Calculated properties

## CoNiAl [Cm]
PET-OMat-S (machine-learned potential) results
mean atomic volume: 12 Å³/atom

## Al3Hf2Sc2 [P6/mmm]
PET-MAD-S 1.6 (machine-learned potential) results
bulk modulus B: 80 GPa

## AlInSe3 [R3c]
DFT-PBE results
ρ: 5.324 g/cm^3
average nearest-neighbor distance: 2.591 Å
a: 6.737 Å
c: 18.03 Å
average Se-site bond length (4 nearest neighbors): 2.696 Å

## Cu2InAlO4 [P-6m2]
DFT-PBEsol results
mean atomic volume: 12 Å³/atom

## TaOSe [Cmmm]
DFT (LDA) results
electronic density of states near the Fermi level (within about 0.2 eV): 0.510 states/eV per atom

## Ni2CoFe2 [I4mm], uniaxial strain ε = -3.6% along [001]
MEAM (force field) results
strain energy per atom: 5.969 meV/atom
axial stress under uniaxial loading (tensile positive): -4.425 GPa

## KNbO3 [Pm-3m], +1.2% uniaxial strain along [111]
DFT (LDA) results
lowest zone-center optical phonon frequency (negative if imaginary): -132.4 cm⁻¹

## ZrSSe [C2/m]
DFT (LDA) results
remark: doubtful: it includes the strain energy of another functional's geometry
ΔEf: -1.5 eV atom⁻¹

## In5P2As2Sb [Imm2], under biaxial strain of +1.5% in the (001) plane
GFN1-xTB (tight binding) results
mean atomic volume: 29 Å³/atom

## Ti3Hf2SiCN3 [Imm2], under 4.5 GPa
DFT-PBEsol results
electronic density of states near the Fermi level (within about 0.2 eV): 0.398 states/eV per atom

## Al2GaSb3 [I-4m2]
DFT-r2SCAN results
hole effective mass (harmonic mean over directions): 0.157 m₀

## Sc2ZnO4 [Fd-3m]
DFT (LDA) results
remark: doubtful: it includes the strain energy of another functional's geometry
ΔEf: -3.2 eV atom⁻¹

## AgS [Pnma]
DFT-PBE results
mean atomic volume: 22 Å³/atom

## Ni3CoSi4 [Pm]
SevenNet-0 (machine-learned potential) results
mean atomic volume: 12 Å³/atom

## CuPtFe6 [P4/mmm]
PET-OMat-S (machine-learned potential) results
lowest zone-center optical phonon frequency (negative if imaginary): 107.8 cm⁻¹

## Al3P2As [P3m1]
PET-OMAD-S (machine-learned potential) results
remark: without LO-TO splitting
maximum zone-center phonon frequency (no LO-TO splitting): 452 cm⁻¹

## CdMnTe2 [Cm], +2.25% shear strain between [100] and [010]
DFT-PBEsol results
average nearest-neighbor distance: 2.704 Å
minimum distance from Cd to its nearest neighbors: 2.790 Å
longest Cd–neighbour distance in the first coordination sphere: 2.812 Å

## WMoN2 [P3m1]
AM05 results
lowest zone-center optical phonon frequency (negative if imaginary): 90.98 cm⁻¹

## Ta10Ge3Si3 [Fmm2], uniaxial strain ε = +0.8% along [100]
DFT-PBE results
longest Ge–neighbour distance in the first coordination sphere: 2.719 Å
average transverse strain: -0.230 %

## Zr2LaKO6 [Pmm2]
SevenNet-l3i5 (machine-learned potential) results
remark: without LO-TO splitting
maximum zone-center phonon frequency (no LO-TO splitting): 720 cm⁻¹

## fluorite-type SrCl2 [Fm-3m], started as fluorite
SevenNet-l3i5 (machine-learned potential) results
remark: doubtful
energy per atom referenced to the Pnnm structure: -17.09 meV/atom

## Mn3Ge [Pm-3n], uniaxial strain ε = +2% along [001]
SevenNet-l3i5 (machine-learned potential) results
strain energy per atom: 1.285 meV/atom
axial stress under uniaxial loading (tensile positive): 1.729 GPa

## RuCo6Ni [Pm]
DFT-PBEsol results
remark: doubtful
electronic density of states near the Fermi level (within about 0.2 eV): 1.359 states/eV per atom

## baddeleyite-type TaNO
MACE-MPA-0 (machine-learned potential) results
mean atomic volume: 11 Å³/atom
experimental value: volume 10.76 Å³/atom (diffraction)